First-principles data

Cd4SeTe3 in Pm, -1.5% biaxial strain in the (001) plane
functional: bond-order (force field)
strain-induced change in total energy: 3.232 meV atom⁻¹
avg. in-plane stress (+ = tension): -1.067 GPa

Al2In5P4As3 in R3m
functional: GGA-PBEsol
B_0: 66 GPa

VNbO5 in Ama2
functional: r²SCAN
length of lattice vector a: 9.473 Å
unit-cell edge length b: 7.724 Å
c-axis length: 7.760 Å
theoretical density: 2.619 g/cm^3
mean NN distance: 1.701 Å
min. V–1NN distance: 1.698 Å

MgLiCuSnS4 in I-4
functional: HSE
theoretical density: 3.309 g/cm^3
mean NN distance: 2.375 Å
length of lattice vector a: 5.565 Å
c-axis length: 11.07 Å
mean interatomic distance between copper and its 4 nearest neighbouring atoms: 2.344 Å
mean interatomic distance between lithium and its 4 nearest neighbouring atoms: 2.413 Å

Cu2WV in Cmmm
functional: TPSS
calculated band-gap energy: 0.0 eV

Sc2Y2CSb2 in I4/mmm
functional: WC
DOS within ~0.2 eV of E_F: 0.938 states/eV per atom

AuPSeS in P1
functional: DFT-LDA
remark: doubtful: it includes the strain energy of another functional's geometry
mixing energy relative to AuPS2 and AuPSe2 in the Cm structure: 4.077 meV atom⁻¹

AlAg2Ca3 in Cmmm
functional: BEEF-vdW
DOS within ~0.2 eV of E_F: 0.580 states/eV per atom

In6Sb2SeS3 in Amm2
functional: TM
remark: doubtful: it includes the strain energy of another functional's geometry
formation enthalpy: -0.3 eV/atom

BaNa4Sb2 in R-3m
functional: r²SCAN
electron band mass: 0.14 mₑ

aluminum vanadate (AlVO4) in C2/m
functional: HSE
calculated minimum direct band gap: 3.921 eV

ThNa2Br3Cl3 in P31m
functional: r2SCAN+D3(BJ)
volume per atom: 31 Å³ per atom

Ta3NbAs4 in C2
functional: r²SCAN
theoretical density: 11.16 g/cm^3
mean NN distance: 2.612 Å
length of lattice vector a: 4.875 Å
unit-cell edge length b: 11.71 Å
c-axis length: 4.875 Å
∠(a, c) of the conventional cell: 90.08 °

Hf3S2SeTe3 in R3, -2% biaxial strain in the (0001) plane
functional: r2SCAN+D3(BJ)
ε_zz (z normal to the (0001) plane): 1.014 %

PbH2CdO2Cl2 in P3m1
functional: rev-vdW-DF2
volume per atom: 17 Å³ per atom

Sc2AsTe in P6_3/mmc, -2% biaxial strain in the (0001) plane
functional: DFT-LDA
DOS within ~0.2 eV of E_F: 0.500 states/eV per atom
strain-induced change in total energy: 7.765 meV atom⁻¹
avg. in-plane stress (+ = tension): -2.905 GPa

B2 RhAl in Pm-3m
functional: r²SCAN
volume per atom: 13 Å³ per atom

InRbCsBr5 in Pmmm
functional: PBEsol+D3(BJ)
remark: doubtful
hole eff. mass (directional harmonic avg.): 0.939 mₑ

HgSiN2 in I-42d, on the lattice of CdSiN2
functional: DD-RSH-CAM
calculated minimum direct band gap: 2.840 eV

GaIn3Sc4Sr4 in I4mm
functional: PET-MAD-S 1.6 (machine-learned potential)
shear sound speed (polycrystalline): 2.252 km s⁻¹
Θ_D (elastic): 236.3 K

PdBaH6 in R-3m
functional: LDA (VWN)
electron band mass: 0.38 mₑ

antifluorite sodium selenide in Fm-3m
functional: DFT-LDA
volume per atom: 24 Å³ per atom
observed: volume = 26.31 Å³/atom (diffraction)

CuMoTiHf in P4mm
functional: vdW-DF3-opt2
DOS within ~0.2 eV of E_F: 0.902 states/eV per atom
avg. Fermi velocity v_F: 3.450 10⁵ m/s

NiK2Br5 in I4mm
functional: r²SCAN
G_VRH: 3.97 GPa
Hill-averaged Young's modulus: 10.95 GPa
elastic constant C11: 23.29 GPa
elastic constant C12: 12.40 GPa
elastic constant C13: 12.17 GPa
elastic constant C33: 16.25 GPa